crystal; space group; functional; bulk modulus [GPa]; experiment
hcp Co; -; EAM (force field); 189; bulk modulus 190 GPa (hcp, polycrystal)
Na2SnTeO6; No. 148; DFT-PBEsol; 140; -
CdI2-type MgI2; -; PET-OMat-S+D3(BJ) (machine-learned potential); 18; -
MgTiO3; No. 74; CHGNet 0.3.0 (machine-learned potential); 183; MgTiO3 (R-3): bulk modulus 161 GPa (single crystal, high-pressure single-crystal X-ray diffraction)
LiLaAg2; No. 123; PET-OMAD-S (machine-learned potential); 43; -
TiMoRu2; No. 123; PET-OMAD-S (machine-learned potential); 250; -
ordered In0.25Ga0.75P0.75As0.25; No. 156; GFN1-xTB (tight binding); 69; -
ordered Mg0.4Cd0.2Hg0.4Te; No. 119; DFT (LDA); 43; -